Relaxed structures from a DFT study of interstitial Ar in RuSi (P213)

They can include metastable forms and reference structures, such as a clean host or a free molecule. Learned potentials proposed many of the starting structures, and made any amorphous part.

A periodic cell (ArRu80Si80, charge -2), relaxed in r2SCAN with forces of up to 0.10 eV/Å left:
161
Lattice="4.7051 9.4102 9.4102 9.4102 -4.7051 9.4102 4.7051 9.4102 -9.4102" pbc="T T T"
Ru 5.081 9.828 -8.761
Ru 6.516 8.844 -6.478
Si 5.117 7.497 -5.121
Si 7.489 8.981 -4.258
Si 7.472 13.684 -4.311
Ru 5.316 5.336 -4.156
Ru 5.278 9.979 -4.148
Ru 8.884 7.616 -2.895
Ru 4.159 7.654 -2.922
Ru 8.861 12.335 -2.894
Si 6.67 6.669 -2.771
Si 6.652 11.361 -2.771
Si 4.288 5.155 -1.984
Si 8.998 14.542 -1.952
Si 8.987 5.105 -1.949
Si 9.014 9.83 -1.893
Ru 6.519 4.179 -1.808
Ru 6.513 8.87 -1.79
Ru 11.241 8.84 -1.691
Ru 3.255 1.713 -0.711
Ru 12.216 6.364 -0.607
Ru 7.619 6.506 -0.568
Ru 7.598 11.237 -0.565
Si 5.264 2.781 -0.386
Si 9.81 7.45 -0.413
Si 5.159 7.495 -0.398
Si 9.799 12.239 -0.421
Ar 1.154 2.251 -0.297
Si 12.117 4.184 0.422
Si 7.468 4.305 0.408
Si 2.837 4.398 0.379
Si 7.474 9.014 0.424
Si 7.462 13.711 0.406
Ru 9.934 5.225 0.547
Ru 5.258 5.268 0.557
Ru 5.279 9.978 0.575
Ru 9.858 10.038 0.589
Ru 9.995 14.686 0.553
Si 12.004 9.284 0.718
Ru 4.103 2.852 1.77
Ru 8.823 2.908 1.78
Ru 4.166 7.635 1.807
Ru 8.832 7.586 1.777
Ru 13.419 7.626 1.756
Ru 8.843 12.37 1.789
Ru 8.84 16.969 1.827
Si 6.626 1.943 1.938
Si 6.628 6.649 1.939
Si 6.647 11.37 1.93
Si 11.308 11.429 1.94
Si 11.37 16.053 1.939
Si 11.279 6.624 1.952
Si 1.94 1.788 2.154
Si 4.26 5.07 2.749
Si 4.321 0.414 2.766
Si 8.967 5.116 2.759
Si 13.648 5.06 2.84
Si 8.955 9.797 2.784
Si 13.713 9.828 2.755
Si 9.014 14.562 2.767
Ru 11.188 4.142 2.895
Ru 6.472 4.151 2.893
Ru 6.502 8.86 2.93
Ru 11.166 8.86 2.922
Ru 11.218 13.599 2.911
Ru 7.58 1.82 4.127
Ru 12.326 1.803 4.15
Ru 7.607 6.497 4.143
Ru 7.623 11.22 4.119
Ru 12.318 11.201 4.12
Ru 12.368 15.929 4.143
Ru 2.976 1.77 4.226
Si 9.788 2.807 4.243
Ru 12.308 6.506 4.153
Si 9.862 12.157 4.227
Si 5.161 2.76 4.318
Si 5.116 7.465 4.279
Si 9.804 7.457 4.278
Si 14.5 7.466 4.281
Si 14.528 12.169 4.269
Si 7.5 -0.397 5.105
Ru 9.947 0.615 5.132
Si 7.456 4.303 5.093
Si 12.167 4.292 5.109
Si 7.476 9.004 5.13
Si 12.192 8.992 5.107
Si 12.191 13.725 5.112
Si 7.489 13.759 5.119
Ru 9.964 5.268 5.244
Ru 9.987 9.931 5.225
Ru 14.675 9.958 5.237
Ru 5.307 0.553 5.332
Ru 5.255 5.258 5.254
Ru 5.29 10.002 5.31
Ru 14.686 14.669 5.264
Ru 8.962 12.389 6.362
Ru 8.859 -1.737 6.485
Ru 8.854 2.946 6.458
Ru 4.139 7.591 6.473
Ru 8.856 7.583 6.479
Ru 13.568 7.609 6.484
Si 6.797 11.438 6.504
Ru 13.543 12.313 6.459
Si 6.631 -2.755 6.607
Si 11.399 1.935 6.609
Si 6.643 6.627 6.645
Si 11.362 6.626 6.628
Si 16.058 11.316 6.618
Si 11.332 11.373 6.601
Si 6.653 1.971 6.65
Si 9.111 0.684 7.304
Si 9.082 9.746 7.366
Si 13.7 9.823 7.438
Ru 11.299 -0.328 7.499
Si 9.008 5.139 7.452
Si 13.716 5.133 7.468
Ru 6.495 4.172 7.602
Ru 11.203 4.156 7.595
Ru 6.493 8.801 7.643
Ru 11.234 8.825 7.6
Ru 15.9 8.86 7.605
Ru 15.871 13.494 7.596
Si 8.744 -1.113 8.724
Ru 7.65 6.493 8.847
Ru 12.348 6.499 8.846
Ru 12.335 11.202 8.815
Ru 17.033 11.191 8.847
Ru 7.638 1.86 8.854
Ru 12.376 1.889 8.864
Si 9.85 2.827 9.012
Si 5.109 7.463 9.008
Si 9.845 7.475 8.996
Si 14.537 7.479 8.996
Si 14.511 12.163 8.985
Si 7.492 4.299 9.804
Si 12.197 4.298 9.812
Si 7.5 9.036 9.823
Si 12.221 8.983 9.799
Ru 9.971 0.617 9.944
Ru 9.995 5.276 9.977
Ru 10.058 9.935 9.977
Ru 14.669 9.976 9.96
Ru 8.854 2.933 11.212
Ru 8.855 7.628 11.196
Ru 13.562 7.618 11.207
Si 11.376 1.961 11.332
Si 11.36 6.649 11.359
Si 16.038 11.326 11.365
Si 9.019 5.133 12.176
Si 13.716 5.127 12.196
Si 13.696 9.832 12.172
Ru 11.176 -0.63 12.298
Ru 11.215 4.142 12.332
Ru 11.207 8.845 12.345
Ru 15.922 8.863 12.307
Ru 12.322 1.769 13.524
Ru 12.334 6.499 13.565
Si 9.851 7.473 13.712
Si 14.541 7.489 13.676
Si 12.186 4.285 14.524
Si 13.664 5.033 16.888

A periodic cell (ArRu80Si80, charge -1, atomic moments summing to 1.1 μB), relaxed in r2SCAN:
161
Lattice="4.7051 9.4102 9.4102 9.4102 -4.7051 9.4102 4.7051 9.4102 -9.4102" pbc="T T T"
Ru 5.073 9.825 -8.75
Ru 6.515 8.842 -6.474
Si 5.115 7.492 -5.116
Si 7.486 8.978 -4.255
Si 7.466 13.676 -4.299
Ru 5.311 5.332 -4.152
Ru 5.275 9.974 -4.142
Ru 8.879 7.616 -2.888
Ru 4.155 7.65 -2.915
Ru 8.859 12.331 -2.886
Si 6.665 6.665 -2.765
Si 6.648 11.356 -2.763
Si 4.284 5.149 -1.979
Si 8.986 5.106 -1.942
Si 9.011 9.826 -1.888
Si 8.999 14.537 -1.944
Ru 6.515 4.177 -1.805
Ru 6.507 8.865 -1.783
Ru 11.245 8.84 -1.695
Ru 3.253 1.715 -0.701
Ru 12.22 6.375 -0.596
Ru 7.614 6.503 -0.561
Ru 7.593 11.231 -0.559
Si 5.263 2.782 -0.377
Si 5.151 7.488 -0.396
Si 9.806 7.454 -0.408
Si 9.797 12.233 -0.413
Ar 1.15 2.236 -0.293
Si 12.117 4.188 0.428
Si 7.467 4.302 0.41
Si 2.832 4.384 0.379
Si 7.47 9.009 0.428
Si 7.457 13.709 0.412
Ru 9.934 5.229 0.552
Ru 5.256 5.263 0.56
Ru 5.275 9.973 0.579
Ru 9.855 10.033 0.594
Ru 9.991 14.681 0.556
Si 11.99 9.257 0.71
Ru 4.103 2.857 1.782
Ru 8.823 2.91 1.783
Ru 4.162 7.632 1.811
Ru 8.828 7.587 1.787
Ru 13.432 7.644 1.767
Ru 8.84 12.367 1.794
Ru 8.837 16.964 1.83
Si 6.627 1.943 1.941
Si 6.624 6.645 1.945
Si 6.644 11.366 1.932
Si 11.312 11.421 1.942
Si 11.367 16.05 1.942
Si 11.283 6.626 1.951
Si 1.937 1.788 2.157
Si 4.319 0.41 2.774
Si 4.263 5.073 2.753
Si 8.967 5.116 2.762
Si 13.649 5.052 2.849
Si 8.952 9.797 2.79
Si 13.708 9.833 2.767
Si 9.012 14.558 2.774
Ru 11.187 4.142 2.9
Ru 6.467 4.151 2.899
Ru 6.497 8.855 2.939
Ru 11.165 8.859 2.926
Ru 11.216 13.593 2.914
Ru 7.576 1.817 4.13
Ru 7.603 6.49 4.148
Ru 12.303 6.501 4.147
Ru 7.616 11.216 4.123
Ru 12.313 11.2 4.129
Ru 12.363 15.926 4.146
Ru 2.969 1.769 4.231
Ru 12.324 1.801 4.154
Si 9.785 2.806 4.244
Si 9.855 12.157 4.233
Si 5.155 2.759 4.324
Si 5.111 7.458 4.281
Si 9.799 7.457 4.281
Si 14.498 7.462 4.29
Si 14.523 12.17 4.276
Si 7.493 -0.4 5.109
Ru 9.944 0.614 5.128
Si 7.452 4.298 5.098
Si 12.166 4.286 5.113
Si 7.472 9.003 5.138
Si 12.186 8.993 5.114
Si 12.187 13.723 5.117
Si 7.483 13.755 5.12
Ru 9.971 5.268 5.248
Ru 9.983 9.931 5.23
Ru 14.673 9.958 5.244
Ru 5.302 0.552 5.335
Ru 5.256 5.255 5.262
Ru 5.285 9.999 5.312
Ru 14.681 14.669 5.27
Ru 8.952 12.388 6.368
Ru 8.856 -1.749 6.48
Ru 8.856 2.95 6.46
Ru 4.136 7.59 6.473
Ru 8.854 7.583 6.484
Ru 13.563 7.611 6.487
Si 6.789 11.437 6.511
Ru 13.543 12.314 6.465
Si 6.63 -2.762 6.615
Si 11.39 1.934 6.611
Si 11.358 6.627 6.636
Si 16.054 11.317 6.627
Si 11.329 11.373 6.607
Si 6.652 1.968 6.658
Si 6.642 6.626 6.651
Si 9.087 0.681 7.281
Si 9.079 9.748 7.374
Si 13.698 9.822 7.447
Ru 11.27 -0.334 7.503
Si 9.009 5.14 7.459
Si 13.714 5.129 7.475
Ru 6.496 4.164 7.612
Ru 11.201 4.154 7.6
Ru 6.489 8.801 7.645
Ru 11.231 8.826 7.608
Ru 15.898 8.857 7.611
Ru 15.873 13.5 7.601
Si 8.766 -1.102 8.717
Ru 12.343 6.495 8.849
Ru 12.333 11.202 8.821
Ru 7.647 1.847 8.86
Ru 12.365 1.876 8.865
Ru 7.643 6.49 8.852
Ru 17.031 11.188 8.85
Si 9.853 2.817 9.019
Si 5.108 7.46 9.011
Si 9.842 7.472 9
Si 14.534 7.475 8.999
Si 14.511 12.164 8.99
Si 7.49 4.296 9.813
Si 12.193 4.296 9.819
Si 7.495 9.033 9.828
Si 12.218 8.985 9.808
Ru 9.98 0.604 9.968
Ru 9.992 5.272 9.98
Ru 10.054 9.937 9.984
Ru 14.664 9.975 9.964
Ru 8.855 2.931 11.216
Ru 8.852 7.626 11.198
Ru 13.559 7.614 11.209
Si 11.374 1.963 11.341
Si 11.357 6.646 11.362
Si 16.035 11.324 11.369
Si 9.015 5.132 12.181
Si 13.713 5.123 12.199
Si 13.691 9.829 12.174
Ru 11.167 -0.633 12.305
Ru 11.212 4.14 12.338
Ru 15.92 8.861 12.308
Ru 11.205 8.84 12.35
Ru 12.316 1.755 13.529
Ru 12.332 6.492 13.567
Si 9.845 7.472 13.717
Si 14.538 7.485 13.674
Si 12.181 4.285 14.532
Si 13.659 5.033 16.891

A periodic cell (ArRu80Si80, charge +1, atomic moments summing to 1 μB), relaxed in r2SCAN:
161
Lattice="4.7051 9.4102 9.4102 9.4102 -4.7051 9.4102 4.7051 9.4102 -9.4102" pbc="T T T"
Ru 6.494 8.847 -6.527
Si 5.116 7.475 -5.132
Si 7.481 8.968 -4.317
Si 7.414 13.694 -4.271
Ru 5.254 5.291 -4.143
Ru 5.29 9.899 -4.126
Ru 4.139 7.624 -2.921
Ru 8.826 7.617 -2.923
Ru 8.839 12.319 -2.93
Si 6.622 6.649 -2.756
Si 6.644 11.34 -2.754
Si 4.29 5.131 -1.952
Si 8.957 9.834 -1.979
Si 9.012 5.182 -1.922
Ru 11.155 8.827 -1.885
Si 8.999 14.519 -1.935
Ru 6.456 4.164 -1.76
Ru 6.495 8.848 -1.777
Ru 2.925 1.782 -0.58
Ru 7.595 6.501 -0.552
Ru 12.319 6.472 -0.614
Ru 7.624 11.198 -0.558
Si 9.766 7.453 -0.461
Si 5.137 2.734 -0.431
Si 5.134 7.479 -0.402
Si 9.805 12.18 -0.429
Si 11.94 8.685 0.23
Si 2.876 4.273 0.348
Si 7.463 4.293 0.421
Si 12.171 4.287 0.407
Si 7.472 9.003 0.425
Si 7.464 13.734 0.431
Ru 0.557 0.546 0.516
Ru 9.96 14.691 0.522
Ru 5.27 5.273 0.582
Ru 9.975 5.277 0.55
Ru 5.271 9.973 0.569
Ru 9.951 9.98 0.559
Ru 13.535 7.625 1.66
Si 12.865 10.113 1.682
Ru 4.218 2.863 1.77
Ru 8.851 2.928 1.787
Ru 4.163 7.632 1.797
Ru 8.851 7.616 1.786
Ru 8.817 12.346 1.79
Ru 8.847 17.036 1.781
Si 2.016 1.843 1.865
Si 6.649 1.934 1.931
Si 6.65 6.643 1.948
Si 11.336 6.645 1.944
Si 6.628 11.356 1.942
Si 11.344 16.057 1.922
Si 11.093 11.537 2.044
Si 4.308 0.395 2.748
Si 13.706 5.117 2.722
Si 8.958 14.578 2.733
Si 4.304 5.095 2.762
Si 8.996 5.121 2.758
Si 8.958 9.809 2.781
Ru 6.509 4.145 2.921
Ru 11.205 4.162 2.904
Ru 6.509 8.845 2.92
Ru 11.169 8.878 2.909
Ru 11.147 13.682 2.9
Ar 14.234 9.702 3.465
Ru 2.932 1.761 4.134
Ru 7.622 1.793 4.137
Ru 12.314 1.811 4.134
Ru 7.629 6.486 4.145
Ru 12.388 6.52 4.102
Ru 7.619 11.222 4.134
Ru 12.317 15.928 4.147
Ru 12.145 11.325 4.236
Si 5.131 2.765 4.287
Si 9.823 2.782 4.285
Si 14.677 7.26 4.27
Si 5.128 7.45 4.282
Si 9.816 7.47 4.302
Si 9.834 12.211 4.332
Si 14.448 12.315 4.416
Si 7.476 -0.414 5.093
Si 7.478 4.285 5.123
Si 12.199 4.305 5.1
Si 7.481 9.001 5.123
Si 7.477 13.72 5.107
Si 12.129 13.722 5.138
Ru 5.262 0.557 5.238
Si 12.093 9.02 5.18
Ru 9.976 0.576 5.251
Ru 5.278 5.255 5.278
Ru 10 5.277 5.256
Ru 5.277 9.973 5.254
Ru 9.911 9.96 5.299
Ru 14.669 14.7 5.25
Ru 14.687 10.114 5.586
Ru 13.604 7.612 6.447
Ru 8.862 -1.781 6.47
Ru 8.857 2.91 6.503
Ru 4.177 7.627 6.489
Ru 8.851 7.597 6.498
Ru 8.84 12.335 6.491
Si 6.663 -2.784 6.592
Si 6.649 1.914 6.629
Si 11.354 1.948 6.631
Si 6.65 6.63 6.639
Si 11.39 6.641 6.623
Si 6.658 11.341 6.62
Si 11.331 11.388 6.638
Ru 13.506 12.449 6.584
Si 16.117 11.436 6.699
Si 9.025 0.417 7.44
Si 9.009 5.122 7.457
Si 13.707 5.106 7.484
Si 8.999 9.795 7.49
Ru 11.234 -0.561 7.581
Ru 6.505 4.103 7.62
Ru 11.214 4.155 7.607
Ru 6.517 8.838 7.606
Ru 11.218 8.832 7.608
Si 13.676 9.763 7.623
Ru 15.926 13.587 7.616
Ru 15.923 8.835 7.677
Ru 12.363 1.814 8.819
Ru 7.624 6.481 8.835
Ru 12.341 6.494 8.836
Si 9.846 -1.962 8.922
Ru 7.627 1.705 8.864
Ru 12.296 11.21 8.864
Ru 17.03 11.214 8.857
Si 9.831 2.798 8.966
Si 5.122 7.475 8.977
Si 9.831 7.456 8.983
Si 14.54 7.459 9
Si 14.507 12.199 8.979
Si 7.463 4.309 9.816
Si 12.188 4.293 9.819
Si 7.484 8.977 9.803
Si 12.174 8.985 9.828
Ru 10.091 0.591 9.859
Ru 9.983 5.26 9.96
Ru 9.982 9.934 9.957
Ru 14.664 9.988 9.982
Ru 8.8 2.939 11.188
Ru 8.851 7.606 11.192
Ru 13.556 7.619 11.197
Si 11.431 1.929 11.301
Si 11.357 6.626 11.341
Si 16.044 11.373 11.342
Ru 11.351 -0.675 12.127
Si 13.712 5.115 12.182
Si 8.988 5.155 12.17
Si 13.698 9.826 12.176
Ru 11.172 4.101 12.331
Ru 11.21 8.833 12.314
Ru 15.9 8.862 12.322
Ru 12.326 6.476 13.54
Ru 12.353 1.757 13.554
Si 9.818 7.48 13.689
Si 14.529 7.471 13.684
Si 12.173 4.276 14.521
Si 13.726 5.113 16.852

A periodic cell (ArRu80Si80, charge +2), relaxed in r2SCAN:
161
Lattice="4.7051 9.4102 9.4102 9.4102 -4.7051 9.4102 4.7051 9.4102 -9.4102" pbc="T T T"
Ru 6.505 8.872 -6.495
Si 5.122 7.492 -5.115
Si 7.498 9.016 -4.301
Si 7.38 13.718 -4.221
Ru 5.274 5.287 -4.15
Ru 5.3 9.99 -4.146
Ru 8.904 12.325 -2.964
Ru 4.156 7.623 -2.897
Ru 8.849 7.628 -2.912
Si 6.654 6.658 -2.771
Si 6.691 11.35 -2.779
Si 4.323 5.127 -1.962
Si 9.004 5.138 -1.941
Si 9.005 9.815 -1.916
Ru 6.533 4.15 -1.819
Ru 6.514 8.865 -1.795
Ru 11.203 8.855 -1.767
Si 8.971 14.464 -1.766
Ru 2.909 1.763 -0.606
Ru 7.665 6.526 -0.582
Ru 7.642 11.206 -0.567
Si 5.144 2.745 -0.485
Ru 12.304 6.511 -0.541
Si 5.131 7.509 -0.436
Si 9.845 7.485 -0.392
Si 9.841 12.169 -0.402
Si 2.528 3.984 0.237
Si 7.591 4.279 0.353
Si 12.176 4.302 0.434
Si 7.49 9.003 0.415
Si 12.181 9.011 0.433
Si 7.472 13.695 0.43
Ru 5.398 5.303 0.46
Ru 0.567 0.579 0.563
Ru 9.981 5.277 0.589
Ru 5.281 9.97 0.557
Ru 9.981 9.978 0.579
Ru 9.965 14.694 0.581
Ru 4.128 2.925 1.661
Si 3.467 5.416 1.677
Ru 8.926 2.869 1.778
Ru 8.872 7.635 1.808
Ru 13.56 7.624 1.797
Ru 4.099 7.651 1.794
Ru 8.856 12.33 1.795
Ru 8.853 17.048 1.801
Si 6.726 1.846 1.875
Si 6.729 6.641 1.901
Si 6.656 11.341 1.936
Si 11.342 16.08 1.945
Si 1.926 1.949 1.953
Si 11.359 6.649 1.959
Si 11.335 11.361 1.953
Si 4.296 0.413 2.727
Ru 6.657 4.036 2.735
Si 9.011 5.104 2.773
Si 13.706 5.127 2.772
Si 9.012 9.826 2.78
Si 13.661 9.819 2.786
Si 8.997 14.536 2.778
Ru 11.216 4.151 2.932
Ru 6.477 8.819 2.922
Ru 11.217 8.85 2.931
Ru 11.2 13.572 2.922
Ar 4.822 4.976 3.468
Ru 2.981 1.824 4.108
Ru 7.642 1.765 4.143
Ru 12.33 1.798 4.148
Ru 7.627 11.19 4.137
Ru 12.326 11.227 4.147
Ru 12.32 15.93 4.144
Ru 7.639 6.473 4.16
Ru 12.337 6.493 4.155
Si 5.274 2.546 4.268
Si 9.84 2.771 4.296
Si 9.834 7.456 4.292
Si 14.524 7.479 4.309
Si 9.829 12.183 4.285
Si 14.534 12.216 4.348
Si 5.044 7.625 4.4
Si 7.484 -0.438 5.1
Si 12.185 4.292 5.134
Si 7.473 8.989 5.116
Si 12.188 9.006 5.134
Si 7.48 13.706 5.102
Si 12.185 13.725 5.119
Ru 9.971 0.563 5.248
Si 7.405 4.3 5.161
Ru 5.293 0.492 5.294
Ru 9.983 5.264 5.287
Ru 5.268 10.002 5.255
Ru 9.984 9.978 5.263
Ru 14.622 9.97 5.308
Ru 14.668 14.706 5.276
Ru 5.223 5.442 5.586
Ru 8.829 -1.788 6.494
Ru 8.842 2.917 6.486
Ru 8.877 7.636 6.5
Ru 13.562 7.605 6.507
Ru 8.866 12.338 6.48
Ru 13.552 12.342 6.505
Si 11.357 1.921 6.637
Si 11.36 6.635 6.648
Ru 4.111 7.752 6.577
Si 6.667 11.339 6.599
Si 11.368 11.346 6.629
Si 6.623 -2.752 6.664
Si 6.648 1.935 6.66
Si 6.708 6.725 6.703
Si 16.042 11.389 6.658
Si 8.959 0.429 7.44
Ru 11.158 -0.58 7.533
Si 9.003 5.115 7.484
Si 13.719 5.129 7.466
Si 9.028 9.826 7.45
Si 13.707 9.801 7.499
Ru 11.212 4.11 7.63
Ru 11.224 8.841 7.615
Ru 15.929 8.839 7.617
Ru 6.497 8.881 7.623
Ru 6.513 4.14 7.67
Ru 15.882 13.581 7.657
Ru 12.333 6.487 8.845
Ru 12.339 11.196 8.84
Ru 12.337 1.711 8.872
Ru 7.624 1.798 8.858
Ru 7.625 6.512 8.865
Ru 17.009 11.217 8.874
Si 9.769 -1.951 8.959
Si 9.809 2.775 8.989
Si 5.104 7.493 9.001
Si 9.832 7.477 8.987
Si 14.539 7.462 8.991
Si 14.553 12.152 8.987
Si 7.468 4.324 9.844
Si 12.174 4.311 9.823
Si 7.463 8.991 9.825
Si 12.191 8.981 9.811
Ru 9.97 9.962 9.935
Ru 9.95 0.574 9.971
Ru 9.967 5.281 9.952
Ru 14.693 9.942 9.965
Ru 8.82 2.937 11.209
Ru 8.849 7.628 11.198
Ru 13.561 7.614 11.2
Si 11.35 6.654 11.339
Si 16.062 11.35 11.354
Si 11.096 2.11 11.477
Si 8.963 5.165 12.158
Si 13.701 5.165 12.178
Si 13.723 9.812 12.167
Ru 11.174 -0.51 12.324
Ru 11.155 4.25 12.332
Ru 15.919 8.841 12.322
Ru 11.2 8.851 12.301
Ru 12.32 6.522 13.561
Ru 12.182 1.925 13.686
Si 9.824 7.479 13.696
Si 14.527 7.489 13.696
Si 12.139 4.332 14.562
Si 13.712 5.197 16.899

A periodic cell (ArRu36Si36, charge +2), relaxed in r2SCAN:
73
Lattice="0 -4.7051 -9.4102 -9.4102 0 4.7051 -4.7051 9.4102 0" pbc="T T T"
Ru -5.171 2.85 -7.592
Si -2.704 -2.753 -7.489
Si -5.072 0.459 -6.63
Ru -7.42 4.063 -6.644
Si -5.11 5.092 -6.613
Ru -2.907 -0.576 -6.458
Ru -7.63 -0.451 -6.479
Ar -9.284 4.965 -5.928
Ru -11.123 1.839 -5.283
Ru -1.791 -2.938 -5.223
Ru -6.457 1.788 -5.214
Ru -6.602 -2.799 -5.131
Si -8.831 2.564 -5.104
Si -4.265 2.785 -5.081
Si -8.949 -1.905 -5.046
Si -4.326 -1.801 -4.991
Si -11.291 -0.396 -4.298
Si -6.637 -0.405 -4.251
Si -1.908 -0.403 -4.266
Si -11.416 4.294 -4.204
Si -6.677 4.282 -4.223
Ru -8.878 -4.16 -4.101
Ru -8.837 0.505 -4.101
Ru -4.107 0.588 -4.12
Ru -4.148 5.252 -4.126
Ru -8.847 5.407 -3.808
Ru -9.967 -1.809 -2.877
Ru -9.91 2.896 -2.928
Ru -5.249 2.897 -2.863
Ru -5.209 7.61 -2.9
Si -7.457 -2.756 -2.778
Ru -5.259 -1.68 -2.821
Si -12.132 1.939 -2.766
Si -7.455 1.91 -2.709
Si -2.751 1.962 -2.746
Si -7.376 6.706 -2.692
Si -9.862 0.402 -1.911
Si -5.048 0.475 -1.902
Si -5.094 5.107 -1.915
Ru -7.667 -0.572 -1.806
Ru -2.829 -0.53 -1.779
Ru -12.294 4.143 -1.776
Ru -2.874 4.178 -1.789
Si -9.816 5.023 -1.765
Ru -7.56 4.112 -1.716
Ru -11.197 1.805 -0.552
Ru -1.722 1.844 -0.57
Ru -11.233 6.466 -0.566
Ru -6.475 1.714 -0.484
Ru -6.438 6.495 -0.533
Si -8.978 7.471 -0.453
Si -9.044 -1.987 -0.438
Si -8.992 2.763 -0.412
Si -4.257 2.811 -0.412
Si -4.239 7.455 -0.391
Si -6.882 -0.71 0.295
Si -11.366 4.288 0.434
Si -6.602 4.315 0.45
Si -6.505 8.996 0.392
Ru -3.991 0.596 0.47
Ru -8.838 5.277 0.542
Ru -8.871 0.584 0.583
Ru -4.072 5.253 0.561
Si -5.91 0.721 1.706
Ru -9.984 7.625 1.695
Ru -9.979 2.938 1.795
Ru -5.27 2.952 1.822
Si -7.38 6.583 1.901
Si -12.184 6.652 1.956
Si -7.696 2.124 2.055
Si -9.832 5.147 2.736
Si -9.826 0.412 2.79
Ru -12.318 8.914 2.929

A periodic cell (ArRu36Si36, charge +2), relaxed in HSE06:
73
Lattice="0 -4.7051 -9.4102 -9.4102 0 4.7051 -4.7051 9.4102 0" pbc="T T T"
Ru -5.211 2.906 -7.643
Si -2.744 -2.757 -7.475
Si -5.107 -4.331 -6.616
Si -5.149 0.398 -6.623
Ru -2.969 -0.586 -6.502
Ru -7.595 4.126 -6.471
Si -5.105 5.034 -6.482
Ru -7.624 -0.587 -6.447
Ru -1.807 -2.944 -5.278
Ru -6.474 1.79 -5.268
Ru -6.485 -2.963 -5.23
Ru -11.164 1.782 -5.227
Si -4.347 -1.994 -5.143
Si -8.977 2.781 -5.083
Si -4.288 2.754 -5.116
Si -9.03 -1.795 -4.985
Si -2.156 -0.698 -4.426
Si -11.345 -0.391 -4.255
Si -6.618 -0.4 -4.272
Si -6.663 4.294 -4.277
Si -11.397 4.29 -4.228
Ru -4.125 5.288 -4.153
Ru -8.799 0.606 -4.109
Ru -4.146 0.587 -4.111
Ru -8.833 5.265 -4.114
Ru -8.873 -3.969 -3.817
Si -1.187 0.72 -2.975
Ru -5.275 7.638 -3.024
Ru -5.22 -1.783 -2.913
Ru -9.967 2.912 -2.878
Ru -5.277 2.95 -2.926
Ru -9.975 -1.654 -2.828
Si -7.38 -2.699 -2.693
Si -12.158 1.914 -2.705
Si -7.445 1.965 -2.744
Si -7.468 6.655 -2.74
Si -2.993 2.12 -2.643
Si -5.127 5.143 -1.978
Si -5.113 0.405 -1.916
Si -9.746 0.48 -1.904
Si -9.795 5.105 -1.923
Ru -7.547 -0.539 -1.772
Ru -2.907 -0.509 -1.762
Ru -7.593 4.162 -1.779
Ru -2.942 4.229 -1.767
Ru -12.284 4.106 -1.714
Ru -6.419 1.827 -0.583
Ru -6.419 6.521 -0.586
Si -8.977 -1.937 -0.451
Ru -11.168 1.713 -0.494
Ru -11.135 6.478 -0.548
Ru -1.889 1.921 -0.42
Si -8.963 2.806 -0.405
Si -4.143 7.262 -0.399
Si -8.949 7.449 -0.388
Si -4.257 2.795 -0.329
Si -6.518 -0.413 0.389
Si -11.318 4.308 0.438
Si -6.594 4.303 0.402
Ru -8.698 0.609 0.492
Si -6.7 9.004 0.494
Ru -4.154 0.555 0.619
Ru -4.122 5.219 0.614
Ru -8.77 5.257 0.576
Ru -5.277 2.909 1.821
Ru -9.991 2.952 1.819
Ru -9.889 7.57 1.802
Si -7.404 1.946 1.934
Si -12.081 6.582 1.897
Si -7.422 6.647 1.944
Si -9.775 5.163 2.781
Ru -12.157 8.747 2.755
Ar -9.246 0.252 3.511

A periodic cell (ArRu36Si36, charge +1, net moment 1 μB), relaxed in HSE06:
73
Lattice="0 -4.7051 -9.4102 -9.4102 0 4.7051 -4.7051 9.4102 0" pbc="T T T"
Ru -5.207 2.868 -7.616
Si -2.72 -2.752 -7.493
Ru -7.486 4.043 -6.679
Si -5.097 0.455 -6.635
Si -5.123 5.081 -6.627
Ru -7.673 -0.435 -6.501
Ru -2.947 -0.591 -6.445
Ar -9.262 4.998 -5.905
Ru -1.79 -2.967 -5.254
Ru -11.148 1.82 -5.301
Ru -6.668 -2.783 -5.178
Ru -6.479 1.79 -5.231
Si -8.975 -1.899 -5.053
Si -8.875 2.581 -5.106
Si -4.292 2.78 -5.091
Si -4.356 -1.803 -4.964
Si -11.318 -0.396 -4.317
Si -6.672 -0.401 -4.269
Si -1.934 -0.399 -4.277
Si -6.7 4.277 -4.251
Si -11.416 4.323 -4.226
Ru -8.887 -4.149 -4.094
Ru -8.85 0.526 -4.105
Ru -4.12 0.605 -4.112
Ru -4.149 5.262 -4.125
Ru -8.819 5.399 -3.818
Ru -10.006 -1.787 -2.899
Ru -9.944 2.908 -2.942
Ru -5.282 2.913 -2.884
Ru -5.238 7.624 -2.928
Si -7.471 -2.737 -2.797
Ru -5.301 -1.65 -2.816
Si -12.151 1.945 -2.769
Si -2.76 1.965 -2.751
Si -7.474 1.912 -2.709
Si -7.402 6.724 -2.695
Si -9.885 0.406 -1.931
Si -5.058 0.475 -1.906
Si -5.116 5.106 -1.934
Ru -7.715 -0.574 -1.805
Ru -2.838 -0.531 -1.779
Ru -12.32 4.129 -1.776
Ru -2.913 4.167 -1.79
Si -9.826 5.047 -1.799
Ru -7.595 4.1 -1.705
Ru -11.205 1.792 -0.569
Ru -1.732 1.843 -0.591
Ru -11.249 6.469 -0.589
Ru -6.446 6.481 -0.555
Si -9.073 -1.994 -0.453
Ru -6.483 1.71 -0.5
Si -9.005 7.487 -0.472
Si -9.02 2.759 -0.42
Si -4.282 2.811 -0.413
Si -4.261 7.449 -0.393
Si -6.892 -0.695 0.266
Si -11.386 4.302 0.414
Si -6.637 4.316 0.438
Si -6.54 9.008 0.384
Ru -4.019 0.612 0.48
Ru -8.859 5.304 0.53
Ru -8.876 0.596 0.595
Ru -4.084 5.258 0.571
Si -5.926 0.717 1.724
Ru -10.005 7.644 1.666
Ru -10.007 2.963 1.768
Ru -5.308 2.952 1.804
Si -7.4 6.587 1.883
Si -7.721 2.147 2.044
Si -12.197 6.656 1.952
Si -9.855 5.162 2.709
Si -9.838 0.404 2.787
Ru -12.342 8.887 2.936
